PBEsol run on B2 CoAl (Pm-3m) finished: volume per atom = 11.2 A^3/atom
optB88-vdW run on kotulskite (palladium monotelluride) (P6₃/mmc), -2.4% strain applied along the [0001] axis finished: volume per atom = 22.6 A^3/atom; vs experiment: unstrained PdTe (P63/mmc): volume = 21.17 Å³/atom (diffraction)
PBE run on niobium (Nb), at a pressure of 3 GPa finished: volume per atom = 18.1 A^3/atom; vs experiment: Nb (Im-3m) at ambient pressure: volume = 17.98 Å³/atom (diffraction)
PBEsol run on AuAlGa (R-3m), 2 + 2 superlattice finished: volume per atom = 18.3 A^3/atom